DFT results

Task: estimate the PBEsol result for a (10-10)-oriented CoCu surface (space group P-3m1, no. 164) (4.3 Å film).
Answer: E_vac − E_F 4.9 eV

Task: estimate the PBE result for a (110)-oriented zinc-blende aluminum arsenide surface (18.2 Å film).
Answer: ⟨d_NN⟩ 2.469 Å, vertical distance between the film's topmost and bottommost nuclei 16.67 Å and closest atom–atom distance 2.444 Å

Task: estimate the PBE result for a neutral Al monovacancy in InAlO3 (space group R3m, no. 160) (35-atom cell, from the pure elements).
Answer: ΔE_f 10.7 eV

Task: estimate the LDA result for a (001)-oriented perovskite YTiO3 surface (7.8 Å film).
Answer: surface energy per unit area 1.6 J/m^2

Task: estimate the PET-OMat-S (machine-learned potential) result for a (010)-oriented Hg2SSe surface (space group Cm, no. 8) (6.4 Å film).
Answer: surface energy per unit area 0.1 J/m^2

Q: What does PET-MAD-S 1.6 (machine-learned potential) give for Hf2Te2H3F (space group Fmmm, no. 69)?
A: The formation energy per atom is -0.8 eV per atom.

Q: What does rev-vdW-DF2 give for a sheet of CdSnS2 (space group R3m) (2 layers)?
A: The energy of cleavage is 0.3 J/m^2.

Task: estimate the PBE+D3+SOC result for NaCd2Ga (space group F-43m) (remark: doubtful).
Answer: density of states within about 0.4 eV of the Fermi energy 0.333 states/eV per atom

Q: What does optB86b-vdW give for a (11-20)-oriented L11 NiCu surface (7.4 Å film)?
A: The E_vac − E_F is 4.7 eV.

Q: What does PBE give for Cu at a substitutional site in face-centered cubic iridium (1 in 27)?
A: The a-axis length is 3.867 Å, the mean distance between the dopant and its 12 nearest neighbours is 2.736 Å and the ΔV/V (per-atom volumes) is -0.409 %.

Task: estimate the HSE06@PBE result for a two-dimensional crystal of rhombohedral molybdenum disulfide (3 layers) (remark: doubtful).
Answer: ionization energy 5.6 eV
In the lab, MoS2 (2H monolayer, P63/mmc) shows an ionisation energy of 6.02 eV (monolayer, UPS).

Task: estimate the PET-OMat-S (machine-learned potential) result for a (010)-oriented CoNiGe2 surface (space group Pmc21, no. 26) (11.9 Å film).
Answer: surface energy per unit area 1.8 J/m^2

Q: What does GFN1-xTB (tight binding) give for AlGaP2 (space group Cm, no. 8)?
A: The volume per atom is 23 Å^3/atom.

Q: What does r²SCAN give for TaNiB2 (space group Pnma)?
A: The formation energy per atom is -0.7 eV per atom.

Task: estimate the PBE result for Sn at a substitutional site in face-centered cubic cobalt (1 in 27) (remark: doubtful).
Answer: M_tot per cell 40.9 Bohr magnetons

Task: estimate the PET-OMat-S (machine-learned potential) result for the (111) face of Au (gold) (space group Fm-3m, no. 225) (16.8 Å film).
Answer: surface energy per unit area 0.6 J/m^2
In the lab, Au (Fm-3m) shows a mean surface energy of 1.4 J/m² (solid-vapor).

Task: estimate the PBE result for a (11-20)-oriented GaAlNP surface (space group P3m1, no. 156) (7.0 Å film).
Answer: ⟨d_NN⟩ 1.995 Å, vertical distance between the film's topmost and bottommost nuclei 6.421 Å and closest atom–atom distance 1.832 Å

Q: What does LDA give for a (110)-oriented Pb3S2Se surface (space group I4/mmm, no. 139) (9.0 Å film) (remark: doubtful: it includes the strain energy of another functional's geometry)?
A: The surface energy per unit area is 0.4 J/m^2.

Task: estimate the PBE result for a N atom occupying an O lattice site (site 1 of 8) in MgZnO2 (space group P3m1, no. 156) (4.17% N) (remark: doubtful).
Answer: largest local magnetic moment (spin contribution) 0.433 Bohr magnetons

Task: estimate the PBEsol result for a (010)-oriented Ga2AsN surface (space group Cm, no. 8) (10.7 Å film).
Answer: surface energy per unit area 0.7 J/m^2

Task: estimate the PBE result for SnPbZrTiO6 (space group Pmm2, no. 25).
Answer: density ρ 6.471 g/cc, ⟨d_NN⟩ 2.024 Å, a-axis length 5.610 Å, cell length b 5.621 Å, unit-cell parameter c 4.565 Å and average distance d_avg from Pb to the 4 nearest atoms 2.538 Å

Q: What does r²SCAN give for LaRu3Si2 (space group P6/mmm)?
A: The density of states within about 0.4 eV of the Fermi energy is 0.784 states/eV per atom.

Q: What does HSEsol give for β-germanium nitride (space group P63/m, no. 176)?
A: The theoretical largest gap near E_F is 3.329 eV and the theoretical E_LUMO − E_HOMO is 3.329 eV.

Task: estimate the PW91 result for AgBaF3 (space group Pm-3m) (remark: doubtful: the gap is so narrow that the bands may be inverted).
Answer: effective mass of electrons 0.43 m₀